Formula & Symmetry & Case & Method & Volume [Å³ per atom] & measured \\
\hline
In2S & C2/m & - & DFT-PBEsol & 24.9 & - \\
RhC6N6H3 & P-31m & +2.4% biaxial strain in the (0001) plane & DFT-r2SCAN & 13.9 & - \\
HfLi2K2S4 & C2/m & - & HISS & 21.3 & - \\
Ge2S5 & C2/m & - & DFT-r2SCAN & 23.9 & - \\
Tl3AsSe3 & R3m & - & rev-vdW-DF2 & 29.9 & volume 28.50 Å³/atom (diffraction) \\
SnTeS4 & P2/m & - & PET-OMAD-S+D3(BJ) (machine-learned potential) & 21.6 & - \\
NiFe3Si4 & R3 & at 2.5 GPa & DFT-PBEsol & 10.7 & - \\
BaPbF6 & R-3 & - & r²SCAN+D3(BJ) & 14.7 & BaPbF6 (R-3m): volume 15.08 Å³/atom (diffraction) \\